The point defect C_Ge× in Pb₃SiGe₂C₆ in P31m, no. 157 (supercell size: 36 atoms, reference: pure elements) was studied in MACE-MPA-0 (machine-learned potential), where its formation energy equals 3.32 eV.

Within r2SCAN, the point defect V_Ge× (site 5 of 9) in ordered Ge₀.₉Si₀.₁ in Cm, no. 8 (30-atom cell, Si-rich growth conditions) (remark: doubtful) is found to have a formation energy of 2.60 eV.

The point defect V_Nb× in a sheet of WNbTe₄ (supercell size: 36 atoms, reference: pure elements) was studied in r2SCAN, where its formation energy equals 3.17 eV.

monoclinic silver(I) carbonate was studied in HSE06@PBE, where its theoretical smallest direct gap equals 2.598 eV.

Within PBE, a two-dimensional crystal of orthorhombic germanium monosulfide (layer count 1) is found to have an ionization potential of 4.94 eV. When GeS (orthorhombic (GeS-type, Pnma)) is measured, the ionisation energy is 5.7 eV (photoemission).

The point defect V_Sc× in GaScO₃ in R32, no. 155 (supercell size: 40 atoms, reference: pure elements) was studied in PET-OMat-S (machine-learned potential), where its formation energy equals 12.25 eV.

ThCr2Si2-type BaRh₂As₂ was studied in r2SCAN, where its lattice constant a equals 4.054 Å and its lattice constant c equals 13.03 Å. As measured, it has a = 4.053, c = 12.77 Å (tetragonal ThCr2Si2 type, single crystal X-ray diffraction).

Within PET-OMat-S (machine-learned potential), In₂Ga₄P₃As₃ in Cm, no. 8 is found to have a longitudinal speed of sound in a polycrystal of 4.811 km/s, a transverse speed of sound in a polycrystal of 2.772 km/s and an elastic Debye temperature of 317.5 K.

Within r2SCAN, Ag2Ni3Sn2 in C2/m is found to have a density of states within about 0.2 eV of the Fermi level of 0.598 states/eV per atom.

Si₄C₃Ge in Cm, no. 8 was studied in PBE+D3, where its density of states within about 0.2 eV of the Fermi level equals 0.138 states/eV per atom.

Within RPBE, the (001) surface of GeSiN2O in P21 (9.7 Å film) is found to have an ionization potential of 6.32 eV.

Within PBE, MnP-type iridium monosilicide in Pnma, no. 62 is found to have a volume of 14.4 Å³/atom. In experiments on it, the volume is 13.99 Å³/atom (diffraction).

The point defect C_N (next to 6 Mo) in Mo₃CrN₄ in P6̄m2, no. 187 (1 out of 16) was studied in PBEsol (remark: doubtful), where its density of states within about 0.4 eV of the Fermi level equals 0.536 states/eV per atom.

Within PBEsol, CsCl-type MgY (110) (t_film = 10.8 Å) (remark: doubtful: it includes the strain energy of another functional's geometry) is found to have a surface energy of 1.04 J/m2.

A sheet of HfTaTe4 in P2/m (2 layers) was studied in r2SCAN+rVV10, where its theoretical band gap equals 0.00 eV.

Within PBEsol, orthorhombic LaTiO3 in Pnma is found to have a formation energy of -3.34 eV/atom.